{"formula": "K1 N2 Ta1", "sg": "I-42d", "xc": "PBEsol", "electron effective mass m* [m₀]": 0.58}
{"formula": "Ge3C", "sg": "R3m", "xc": "GFN1-xTB (tight binding)", "lowest Γ-point phonon frequency excluding acoustic modes (imaginary reported as negative) [1/cm]": 62.94}
{"formula": "CsH", "sg": "P63/mmc", "experiment": "CsH (Fm-3m): volume 32.40 Å³/atom (diffraction)", "xc": "AM05", "average volume per atom [Å³/atom]": 31.8}
{"formula": "C1 Hf2 N3 Ti2", "sg": "P4mm", "xc": "PBEsol", "lowest Γ-point phonon frequency excluding acoustic modes (imaginary reported as negative) [1/cm]": 116.1, "phonon contribution to the basal-plane electrical resistivity at 300 K [μΩ-cm]": 19.43, "phonon resistivity ρph parallel to c at T = 300 K [μΩ-cm]": 54.01, "total EPC strength λ": 0.698, "conduction-electron mean free path at 300 K [nm]": 4.108}